Simulation summary

ScTiY (I4mm, #107) was studied in MS-PBEl, where its atomic volume equals 25 Å³ per atom.

CoRhTa (P6₃/mmc, #194) (+1.5% equibiaxial strain in (0001)) was studied in DFT-HSE06, where its atomic volume equals 14 Å³ per atom.

Within DFT-PBEsol, Mo₃Ti (Fm3̄m, #225) is found to have an atomic volume of 15 Å³ per atom.

Within MACE-MPA-0 (machine-learned potential), LiTa₂ (P2₁/m, #11) is found to have an atomic volume of 18 Å³ per atom.

Within DFT-PBEsol, tetragonal S₂Si (I4̄2d, #122) (+1.6% equibiaxial strain in (001)) is found to have an atomic volume of 22 Å³ per atom. When unstrained S2Si (I-42d) is measured, the volume is 21.34 Å³/atom (diffraction).

Within rev-vdW-DF2, AsC₂SiTi₄ (P6̄m2, #187) is found to have an atomic volume of 13 Å³ per atom.

Within DFT-r2SCAN, CdGaSSb (R3m, #160) is found to have an atomic volume of 27 Å³ per atom.

Within DFT-PBEsol, Mg₂S₃Se₂Sn₃ (R3̄m, #166) is found to have an atomic volume of 23 Å³ per atom.

Al₂Hf (P6/mmm, #191) was studied in DFT-r2SCAN, where its atomic volume equals 17 Å³ per atom.

Au₃Cs₃P₂ (R3̄m, #166) (uniaxial [112̄0] strain of +0.75%) was studied in DFT-r2SCAN, where its atomic volume equals 33 Å³ per atom.

Within DFT-PBEsol, ordered Cd₀.₅Zn₀.₅Se (P4̄m2, #115) (+1% equibiaxial strain in (001)) is found to have an atomic volume of 25 Å³ per atom.

Within DFT-HSE06, GaTaTiZn (I4̄m2, #119) is found to have an atomic volume of 16 Å³ per atom.

Within LAK, AlBN₂ (Pmn2₁, #31) (under 16 GPa) is found to have an atomic volume of 8 Å³ per atom.

NbSi₆TaW (P2, #3) was studied in PET-MAD-S 1.6 (machine-learned potential), where its atomic volume equals 14 Å³ per atom.

Within vdW-DF-cx, Sr2OIBr (Ima2) is found to have an atomic volume of 29 Å³ per atom.

Within OFR2, GaInYZr (P4mm, #99) is found to have an atomic volume of 22 Å³ per atom.

CuS (F4̄3m, #216) was studied in DFT-PBEsol, where its atomic volume equals 17 Å³ per atom. In the lab, CuS (P63/mmc) shows a volume of 16.97 Å³/atom (diffraction).

Within MACE-MPA-0 (machine-learned potential), D0a Ni₃Ta is found to have an atomic volume of 12 Å³ per atom. Measurements on Ni3Ta (Pmmn) find a volume of 12.34 Å³/atom (diffraction).

Within optB86b-vdW, ScB3N4 (P-4m2) is found to have an atomic volume of 8 Å³ per atom.

CdCl₂O₂Pb₂ (C2/m, #12) was studied in rVV10, where its atomic volume equals 22 Å³ per atom.

Ga5AlN2P4 (P3m1) (+1.6% biaxial strain in the (11-20) plane) was studied in DFT-r2SCAN, where its atomic volume equals 18 Å³ per atom.

In2BiPO8 (Immm) was studied in DFT-HSE06, where its atomic volume equals 12 Å³ per atom.

Within HISS, GeO₄Ti (I4̄m2, #119) is found to have an atomic volume of 11 Å³ per atom.

Within DFT-PBEsol, AsNaZn (P6₃mc, #186) is found to have an atomic volume of 19 Å³ per atom.

S₂Sc₄SeSi (P2/m, #10) was studied in DFT-PBEsol, where its atomic volume equals 18 Å³ per atom.

Within DFT-r2SCAN, C₃Ta₅Ti (R3, #146) is found to have an atomic volume of 14 Å³ per atom.

Within DFT (LDA), BaSnSr (F4̄3m, #216) is found to have an atomic volume of 43 Å³ per atom.

Within DFT-PBEsol, KLiO (P4/nmm) is found to have an atomic volume of 13 Å³ per atom.

Within DFT-r2SCAN, RuTaVW (P4mm, #99) (uniaxial [110] strain of -1.5%) is found to have an atomic volume of 15 Å³ per atom.

Within rMS-RPBEl, La₆LuO₂Sc (Fm3̄m, #225) is found to have an atomic volume of 27 Å³ per atom.

Within DFT-r2SCAN, VCrPt4 (Pmmm) (+1.5% uniaxial strain along [010]) (remark: doubtful) is found to have an atomic volume of 15 Å³ per atom.

Within DFT-r2SCAN, InTiZr (P6₃/mmc, #194) is found to have an atomic volume of 20 Å³ per atom.